Simulation summary

DFT-r2SCAN run on monoclinic TiW18O38 (No. 12) finished: bulk elastic modulus = 281 GPa
r²SCAN+rVV10 run on tetragonal Hg3ZnS4 (No. 121) finished: bulk elastic modulus = 66 GPa
r²SCAN+rVV10 run on NaAlSb4 (Pnma) finished: bulk elastic modulus = 27 GPa
DFT-r2SCAN run on cubic YZr3Mn4Fe16 (No. 215) finished: bulk elastic modulus = 132 GPa
DFT-r2SCAN run on Mg2BN2Cl (R-3m) finished: bulk elastic modulus = 83 GPa
DFT-r2SCAN run on Hf4C3Cl2 (P-3m1) finished: bulk elastic modulus = 61 GPa
r²SCAN+D4 run on alpha-germanium selenide finished: bulk elastic modulus = 26 GPa; vs experiment: bulk modulus = 37.9 GPa
DFT-r2SCAN run on hexagonal PtTi4N3 (No. 194) finished: bulk elastic modulus = 258 GPa
r²SCAN+D4 run on trigonal LiZrTe2 (No. 164) finished: bulk elastic modulus = 45 GPa
DFT-r2SCAN run on monoclinic ScAl7N8 (No. 6) finished: bulk elastic modulus = 199 GPa
DFT-r2SCAN run on cubic SnMo2O8 (No. 198) finished: bulk elastic modulus = 89 GPa
DFT-r2SCAN run on cubic Ba2HfTiO6 (No. 225) finished: bulk elastic modulus = 176 GPa
DFT-r2SCAN run on Mn2HF3 (P42/m) finished: bulk elastic modulus = 78 GPa
r²SCAN+U run on tetragonal MgNiO2 (No. 141) finished: bulk elastic modulus = 189 GPa
r²SCAN+rVV10 run on orthorhombic Zn2InAsSe2 (No. 44) finished: bulk elastic modulus = 63 GPa
DFT-r2SCAN run on cubic BeAl2S4 (No. 227) finished: bulk elastic modulus = 99 GPa
r²SCAN+rVV10 run on trigonal SrI2·6H2O (No. 150) finished: bulk elastic modulus = 21 GPa
r²SCAN+rVV10 run on monoclinic Cs2MgGeTe4 (No. 5) finished: bulk elastic modulus = 13 GPa
DFT-r2SCAN run on rhombohedral gallium oxyhydroxide (GaO(OH)) (No. 160) finished: bulk elastic modulus = 114 GPa
DFT-PBEsol run on orthorhombic BaInO (No. 51) finished: bulk elastic modulus = 56 GPa
r²SCAN+rVV10 run on cubic Sr4SiAs4 (No. 218) finished: bulk elastic modulus = 49 GPa
DFT-r2SCAN run on trigonal SnBi2Sb2 (No. 164) finished: bulk elastic modulus = 31 GPa
DFT-r2SCAN run on CrB-type vanadium monoboride (No. 63) finished: bulk elastic modulus = 288 GPa
r²SCAN+rVV10 run on (C2H6)(CH4)(HCl)2(PBrF2) (P1) finished: bulk elastic modulus = 6 GPa